First-principles data

(203) SrZr2N3 surface in Pnma by r2SCAN meta-GGA -> work function φ 2.2 eV
LaSi3N5 in P212121 by HSE06 hybrid DFT -> computed E_g^dir 4.80 eV [measured: optical gap = 4.5 eV (as the onset of absorption, at an unstated temperature, by diffuse reflectance)]
Ga4SnSb2S in I-42m by derived from HSE06, and from the study of doping limits (r2SCAN+rVV10, against HSE06's band edges) -> energy span from the hole-doping limit to the electron-doping limit 0.04 eV
Ca3MgTe4 in P4/mmm by G0W0 with spin-orbit coupling -> computed band gap 2.5 eV